Simulation summary

We ran r²SCAN+rVV10 on Rb2MgCl4 in I4/mmm, No. 139 and found that its volume is 28.2 Å^3/atom. We ran DFT (r2SCAN) on NaNbN2 in R-3m, No. 166 and found that its volume is 11.9 Å^3/atom. We ran r²SCAN+rVV10 on KCuPtCl6 in R3, No. 146 and found that its volume is 23.2 Å^3/atom. We ran DFT (r2SCAN) on CsInBr3 in Fm-3m and found that its volume is 38.3 Å^3/atom. When HoBS3 in P63/m is calculated with r²SCAN+rVV10, the volume is 21.8 Å^3/atom. When AgZnF5 in C2/c is calculated with DFT (r2SCAN), the volume is 13.7 Å^3/atom. We ran DFT (r2SCAN) on Ag2CdO4 in I41/a and found that its volume is 12.4 Å^3/atom. We ran r²SCAN+rVV10 on Ti3Bi in P4/mmm, No. 123 and found that its volume is 18.7 Å^3/atom. We ran r²SCAN+rVV10 on Sr2PCl in R-3m, No. 166 and found that its volume is 29.5 Å^3/atom. When antiperovskite Ca3SnO in Pm-3m is calculated with DFT (r2SCAN), the volume is 22.4 Å^3/atom. As measured, it has a volume of 22.59 Å³/atom (diffraction). We ran DFT (r2SCAN) on Ba2RhNbO6 in Fm-3m, No. 225 and found that its volume is 13.3 Å^3/atom. We ran DFT (r2SCAN) on AgCdF3 in R3c, No. 161 and found that its volume is 15.0 Å^3/atom. We ran DFT (r2SCAN) on La3Mg2SbO9 in P1, No. 1 and found that its volume is 12.7 Å^3/atom. When Y3In in Pm-3m, No. 221 is calculated with DFT (r2SCAN), the volume is 29.0 Å^3/atom. We ran DFT (r2SCAN) on CaCu3Ga2Ru2O12 in C2/m, No. 12 and found that its volume is 10.0 Å^3/atom. We ran DFT (PBE) on PbSO4 in Cmcm, No. 63 and found that its volume is 16.9 Å^3/atom.